formula	space group	system	method	remark	result	measured
Be3Zn3S5Se	P3m1	-	r2SCAN meta-GGA	-	atomic volume 17.5 Å³ per atom	-
RhPdCa₂	Fm3̄m	-	GGA-PBEsol	-	resistivity ρ at 300 K 4.5 micro-ohm cm	-
ZnRuNb	P6₃/mmc	-	WC	-	average DOS within approximately ±0.2 eV of the Fermi level 1.276 states/eV per atom	-
Sn₃Mo₂Ge	Fmm2	-	rSCAN	doubtful: it includes the strain energy of another functional's geometry	E_form 0.08 eV per atom	-
CmCo₂	Fd3̄m	on the lattice of CmPt2	GGA-PBEsol	-	lowest optical-branch frequency at the BZ center (negative for an imaginary mode) -30.59 1/cm	-
ZnRh₂Ti	Fm3̄m	-	r2SCAN meta-GGA	-	electron-phonon coupling parameter 0.067; conduction-electron mean free path at 300 K 37.34 nm	-
Br2ICl	C2/m	+3% biaxial strain in the (001) plane, other dimensions held	DFT-LDA	-	calculated minimum direct band gap 1.236 eV	-
Zn₃CdSe₃Te	Pmm2	+2.4% uniaxial strain along [010]	r2SCAN meta-GGA	-	strain-induced change in total energy 2.966 meV atom⁻¹; longitudinal stress in uniaxial tension (+) or compression (−) 1.531 GPa	-
CdScLaZn	I4̄m2	on the lattice of MgLaScCd	vdW-DF2	-	average DOS within approximately ±0.2 eV of the Fermi level 1.408 states/eV per atom; average vF 2.351 10⁵ m/s	-
ZrAg	P3̄m1	-	r2SCAN meta-GGA	-	atomic volume 20.3 Å³ per atom	ZrAg (P4/nmm): volume = 19.85 Å³/atom (diffraction)
Al₄NP₃	R3m	-	GGA-PBEsol	-	lowest optical-branch frequency at the BZ center (negative for an imaginary mode) 78.11 1/cm	-
ThOHBr	R3̄m	-	HSE06+D3(BJ)	without LO-TO splitting	maximum zone-center phonon frequency (no LO-TO splitting) 1351 1/cm	-
Pd₃Ti₂	C2/m	-	AM05+SOC	-	average DOS within approximately ±0.2 eV of the Fermi level 1.043 states/eV per atom	-
hydrogen	I4/mmm	-	r2SCAN+D3(BJ)	without LO-TO splitting	maximum zone-center phonon frequency (no LO-TO splitting) 4407 1/cm	H2 (P63/mmc): highest zone-centre phonon = 4150 cm⁻¹ (coherent Raman spectroscopy of the Q1(0) vibron)
Cu₃ZnO₄	Pmm2	-	HSE06 hybrid DFT	-	net spin moment 0.38 μB per atom	-
VIrGa	I4mm	-	MACE-MPA-0 (machine-learned potential)	-	atomic volume 14.0 Å³ per atom	-
Hf₂Ge	I4/mcm	+1.5% uniaxial strain along [100]	r2SCAN meta-GGA	-	atomic volume 19.4 Å³ per atom	-
CrSi2-type tantalum digermanide	-	at 15 GPa	GGA-PBEsol	-	average DOS within approximately ±0.2 eV of the Fermi level 0.361 states/eV per atom	-
Ga2BP3	Imm2	-	HSE06 hybrid DFT	-	atomic volume 17.0 Å³ per atom	-
tin dioxide	Pbca	-	GGA-PBEsol	doubtful	relative permittivity εr (electronic contribution, averaged over directions) 5.688; isotropically averaged refractive index n(λ → ∞) 2.385	SnO2 (P42/mnm): refractive index = 2 (at 589 nm); SnO2 (rutile, P42/mnm): electronic permittivity = 3.9
PtBaNa₂O₄	I4̄m2	-	MACE-MPA-0 (machine-learned potential)	-	lowest optical-branch frequency at the BZ center (negative for an imaginary mode) -57.75 1/cm	-
AlCuF₆	R3̄	-	SevenNet-0 (machine-learned potential)	-	atomic volume 12.4 Å³ per atom	-
zirconium tetrachloride	I4̄2m	at 4 GPa	DFT-LDA	-	atomic volume 23.2 Å³ per atom	ZrCl4 (P2/c) at ambient pressure: volume = 27.82 Å³/atom (diffraction)
Nb2IrPt5	I4/mmm	-3% uniaxial strain along [100]	r2SCAN+SOC	-	average DOS within approximately ±0.2 eV of the Fermi level 0.871 states/eV per atom; strain-induced change in total energy 16.03 meV atom⁻¹; longitudinal stress in uniaxial tension (+) or compression (−) -11.78 GPa	-
HfH₂SeS	C2/m	-	r2SCAN+D3(BJ)-ATM	-	hole effective mass (harmonic mean over directions) 0.311 m_e; mixing enthalpy with respect to C2/m HfH₂Se₂ and C2/m HfH₂S₂ 0.988 meV atom⁻¹	-
CsGeF₃	P2₁/m	-	r2SCAN meta-GGA	-	low-frequency dielectric constant 5.0	-
Fe6AlGaSi4	I4/mmm	+1.5% uniaxial strain along [001]	rMGGAC	-	average DOS within approximately ±0.4 eV of the Fermi level 0.530 states/eV per atom	-
Pb₈S₃SeTe₄	R3̄m	-	GGA-PBEsol	-	atomic volume 29.7 Å³ per atom	-
AuPdRhLa	Pmmm	-	GGA-PBEsol	-	resistivity ρ at 300 K 13.5 micro-ohm cm	-
Ca3NbSn2O9	P-3m1	-	vdW-DF-cx	doubtful: it includes the strain energy of another functional's geometry	E_form -2.42 eV per atom	-
VTi₄C₄	I4/m	on the lattice of Ti4HfC4	GGA-PBEsol	-	lowest optical-branch frequency at the BZ center (negative for an imaginary mode) 215.3 1/cm	-
vanadium diselenide	P6₃/mmc	on the lattice of VS2	r2SCAN+D3(BJ)	-	net spin moment 0.31 μB per atom	-